1. orthorhombic intermetallic PdIn2Zn [No. 25]: revPBE density of states N(E) averaged over approximately E_F ± 0.2 eV 0.339 states/eV per atom, Fermi velocity averaged over the Fermi surface 8.470 10⁵ m/s
2. orthorhombic intermetallic Zr2CoAuIn [No. 65]: MACE-MPA-0 (machine-learned potential) formation energy from the elements -0.5 eV/atom
3. monoclinic HfTaV2S8 (hafnium tantalum vanadium sulfide) [No. 10]: DFT-LDA spin polarization P close to the Fermi level 25.12 %, largest local spin magnetic moment μ_spin 0.713 μB
4. trigonal Cd4SSe2Te [No. 156], -0.75% isotropic strain within the (0001) plane: Stillinger-Weber (force field) strain energy E_s 1.026 meV/atom, mean biaxial stress (tension positive) -0.778 GPa
5. rhombohedral TaSbMo2O11 [No. 160]: GGA-PBE (remark: doubtful) conduction-band effective mass 1.50 m0
6. tetragonal Pb2F2ClBr [No. 99], +3% axial strain in the [100] direction: optB86b-vdW hole conductivity effective mass (directional harmonic mean) 1.218 m0
7. hexagonal YMn3Ta3Ge6 (yttrium manganese tantalum germanide) [No. 183]: PET-OMat-S (machine-learned potential) arithmetic mean of the Voigt and Reuss shear moduli 79.71 GPa, Hill-averaged Young's modulus 197.2 GPa, elastic modulus C11 218.5 GPa, elastic modulus C12 57.16 GPa, elastic modulus C13 78.18 GPa, elastic modulus C33 272.9 GPa
8. hexagonal MgAg6P4 (magnesium silver phosphide) [No. 187]: GGA-PBEsol computed bandgap 0.0 eV
9. rock-salt NbC [No. 225], in the unit cell of NbN: GGA-PBE density of states N(E) averaged over approximately E_F ± 0.2 eV 0.355 states/eV per atom, Fermi velocity averaged over the Fermi surface 8.306 10⁵ m/s
10. tetragonal CaAl2ZrO6 (calcium aluminum zirconium oxide) [No. 123]: SCAN computed direct band gap 2.864 eV
11. VWCrN3 [P3m1]: MACE-MPA-0 (machine-learned potential) elastic modulus C44 107.3 GPa, Poisson's ratio from the Hill-averaged bulk and shear moduli 0.309, aggregate compressional wave velocity V_P 6.754 km s⁻¹, transverse elastic wave velocity in the polycrystal 3.550 km s⁻¹, elastic-constant Debye temperature T_D 567.6 K
12. rhombohedral Ti4VN5 (titanium vanadium nitride) [No. 166], +2.25% isotropic strain within the (11-20) plane: r2SCAN meta-GGA density of states N(E) averaged over approximately E_F ± 0.2 eV 0.483 states/eV per atom, strain energy E_s 17.02 meV/atom, mean biaxial stress (tension positive) 13.00 GPa
13. B1 VC: RPBE volume 9 Å³/atom [experimental value: volume 9.14 Å³/atom (diffraction)]
14. trigonal WReS3Te [No. 156]: PBE+D3(BJ) formation energy from the elements -0.5 eV/atom
15. PtS2 [P-3m1]: GFN1-xTB (tight binding) volume 16 Å³/atom [experimental value: volume 18.26 Å³/atom (diffraction)]
16. monoclinic ZrPtAs2Cl2 [No. 10]: r2SCAN+D3(BJ) volume 22 Å³/atom
17. hexagonal close-packed Ag, -1.5% isotropic strain within the (0001) plane: GGA-PBEsol (remark: without LO-TO splitting) highest phonon wavenumber at q = 0 (without LO–TO splitting) 177 cm-1
18. ZrTi5N4O6 [Cm]: GGA-PBEsol conduction-band effective mass 1.21 m0
19. trigonal ordered W0.25Mo0.75N [No. 164], +1% isotropic strain within the (0001) plane: GGA-PBEsol volume 10 Å³/atom
20. hexagonal intermetallic CoCuIn2 [No. 187], at 12 GPa: GGA-PBEsol unit-cell parameter a 2.919 Å, lattice constant c 8.036 Å, theoretical density 9.859 g/cc, mean distance to the closest neighbouring atom 2.598 Å, shortest bond length from Cu to its first coordination sphere 2.673 Å, largest Cu–ligand distance in the first coordination shell 2.919 Å
21. cubic CuRh2O4, at 9 GPa: PW91+U (remark: doubtful: the average over energy may be far from the value at the Fermi level itself, and can even change the other way) density of states N(E) averaged over approximately E_F ± 0.4 eV 0.628 states/eV per atom, spin polarization P close to the Fermi level -29.37 %
22. LiC [Immm], -2.4% biaxial strain in the (001) plane: GLLB-SC computed direct band gap 5.469 eV
23. monoclinic Pb2CoAs2O8 [No. 12]: PBE+U formation energy from the elements -1.7 eV/atom
24. tetragonal intermetallic PtAgIn4 [No. 123]: GGA-PBE unit-cell parameter a 4.628 Å, lattice constant c 6.807 Å, theoretical density 8.683 g/cc, mean distance to the closest neighbouring atom 2.841 Å